Simulation summary

With HSEsol, we obtain for hetaerolite (Mn2ZnO4) an enthalpy of formation of -1.94 eV per atom. In the lab, it shows a formation enthalpy of -1337 kJ/mol, or -1.9796 eV/atom (hetaerolite, 298.15 K).
With BLYP, we obtain for CuAs2O4 (space group P42/mbc) (remark: it relaxed far from the starting structure; without LO-TO splitting) a highest phonon wavenumber at q = 0 (without LO–TO splitting) of 720 cm^-1. Experiment gives it a highest zone-centre phonon of 806.4 cm⁻¹ (tetragonal trippkeite (schafarzikite type), 295 K, Raman spectroscopy).
Calculations on scheelite HfGeO4 with r2SCAN yield an E_coh of 6.43 eV per atom.
With r2SCAN, we obtain for monoclinic Zn2MoO7Te (space group P2_1, monoclinic) a lattice constant a of 5.165 Å, a lattice parameter b of 8.425 Å, a unit-cell parameter c of 7.268 Å and an interaxial angle β of 99.49 °.
With r2SCAN, we obtain for Al2MnO4 spinel (space group Fd-3m, cubic) a lattice constant a of 8.195 Å. When it is measured, a = 8.26 Å (spinel).
Calculations on CdCl2-type NiCl2 with MACE-MPA-0 (a learned potential that was trained on PBE), at its own relaxed structure and not DFT's yield an enthalpy of formation of -0.59 eV per atom. As measured, it has a formation enthalpy of -75.5 kcal/mol, or -1.09 eV/atom (298 K).
Calculations on monoclinic TiS3 (space group P2_1/m, monoclinic) (structure relaxed with r2SCAN+rVV10) with CAM-B3LYP yield a computed Eg of 3.88 eV. In experiments on TiS3 (P21/m), the optical gap is 1.0 eV (rounded literature value).
With r2SCANh, we obtain for Co2FeGa (space group Fm-3m) a spin magnetic moment of Co of 1.44 μ_B and a spin magnetic moment of Fe of 3.12 μ_B.
With AM05, we obtain for tetragonal PbTl4Te3 (space group I4/mcm, tetragonal) a lattice constant a of 8.806 Å and a unit-cell parameter c of 13.127 Å. In experiments on it, a = 8.849, c = 13.059 Å (diffraction).
With PBE0, we obtain for Ca3Ga3TaSi2O14 (space group P321) an enthalpy of formation of -2.78 eV per atom.
Calculations on marcasite-type OsP2 (at the r²SCAN equilibrium geometry) with DD-RSH-CAM with spin-orbit coupling yield a computed Eg of 1.25 eV. In the lab, it shows a band gap of 1.13 eV (powder, 298 K, diffuse reflectance).
Calculations on KTaO3 (space group Pm-3m) with rVV10 yield an elastic constant C33 of 419 GPa, an elastic constant C44 of 96.5 GPa and an elastic constant C66 of 96.5 GPa. Measurements on it find a C44 of 109 GPa (cubic, single crystal, 298 K).
Calculations on C14 ZrAl2 (space group P63/mmc) with OFR2 yield an atomic volume of 17.4 Å^3/atom.
Calculations on tetragonal CuAg3S2 (space group I4_1/amd, tetragonal) with r2SCAN+D4 yield an atomic volume of 17.7 Å^3/atom. Experimentally, it has a volume of 18.41 Å³/atom (diffraction).
With LAK, we obtain for alpha-FeP4 an atomic volume of 14.9 Å^3/atom. When FeP4 (C2221) is measured, the volume is 14.13 Å³/atom (diffraction).
Calculations on Ba2V4Te3O18 (space group C2/c) (on the r2SCAN structure) with DD-RSH-CAM with spin-orbit coupling yield a computed Eg of 5.60 eV.
Calculations on orthorhombic ScPrO3 (space group Pnma, orthorhombic) with B3LYP yield an εs of 24.7. When ScPrO3 (Pnma) is measured, the static permittivity is 29 (film, along b, microwave microscopy).
With revPBE, we obtain for tetragonal Rh2GdSi2 (space group I4/mmm, tetragonal) an atomic volume of 16.9 Å^3/atom.
Calculations on alpha-MoSi2 (space group I4/mmm) with PBE+D3 yield a lattice constant a of 3.179 Å and a unit-cell parameter c of 7.795 Å. Measurements on it find a = 3.202 Å.
Calculations on Mn2SiO4 (space group Pnma) with PBE yield a P-wave velocity of 6.39 km/s, a shear sound velocity of 3.08 km/s and a Debye temperature θD of 447 K. Measurements on it find a longitudinal speed of sound of 6.99 km/s (300 K, isotropic average, from elastic constants), a transverse speed of sound of 3.636 km/s (olivine, single crystal, 298 K, Hill average of single-crystal constants, resonance) and a Debye temperature of 535.2 K (olivine, single crystal, 298 K, from elastic constants, Hill average of single-crystal constants, resonance).
Calculations on σ-Ta2Al (space group P42/mnm) with vdW-DF2 yield an atomic volume of 17.9 Å^3/atom.
With MS2, we obtain for monoclinic AlCl3 (space group C2/m, monoclinic) an enthalpy of formation of -1.67 eV per atom. Experiment gives it a formation enthalpy of -704.3 kJ/mol (298.15 K, evaluated thermochemical table).
Calculations on monoclinic NbInSr2O6 (space group P2_1/c, monoclinic) with BLYP yield an εs of 31.6. In experiments on NbInSr2O6 (phase not stated), the static permittivity is 26 (ceramic, microwave frequency).
With r2SCAN, we obtain for zinc-blende ZnSe (space group F-43m) an E_coh of 2.85 eV per atom. As measured, ZnSe (F-43m) has a cohesive energy of 2.7 eV per atom (zincblende).
Calculations on rhombohedral CdCl2 (space group R-3m, rhombohedral) with PBEsol yield an enthalpy of formation of -1.15 eV per atom. In the lab, it shows a formation enthalpy of -93.6 kcal/mol (CdCl2 type, 298 K).
Calculations on Th3P4-type La3S4 with RPBE yield a lattice constant a of 8.832 Å. Experimentally, it has a = 8.7 Å (diffraction).
With revPBE+D3, we obtain for chalcopyrite CdSiAs2 an atomic volume of 23.3 Å^3/atom.
With LDA, we obtain for Sr(NO3)2 (space group Pa-3) a B0 of 46 GPa. In experiments on it, the bulk modulus is 33.7 GPa (at 293 K).
With r2SCAN0, we obtain for cubic GdN (space group Fm-3m, cubic) a computed min. direct gap of 1.29 eV. When GdN (Fm-3m) is measured, the smallest direct gap is 1.62 eV (film, 30 nm, 300 K, optical absorption).
Calculations on beta-AlK3F6 with r2SCAN yield an E_coh of 4.58 eV per atom.
With HSE06, we obtain for orthorhombic FeGdO3 a top Γ-point phonon frequency ν_max with the long-range dipole-dipole (LO-TO) correction of 665 cm^-1.
With vdW-DF2, we obtain for tetragonal Sn2ZnSr2OS6 (space group P-42_1m, tetragonal) an enthalpy of formation of -1.36 eV per atom.